| Formula | Space group | Case | Theory | Atomic volume [Å3/atom] | expt. |
|---|---|---|---|---|---|
| Zn3Mo2O9 | Cmcm | no spin | r2SCAN | 14.8 | Zn3Mo2O9 (P21/m): volume 14.68 Å³/atom (diffraction) |
| CrNiO4 | P2/c | - | HSE06 | 9.6 | CrNiO4 (Cmcm): volume 11.57 Å³/atom (diffraction) |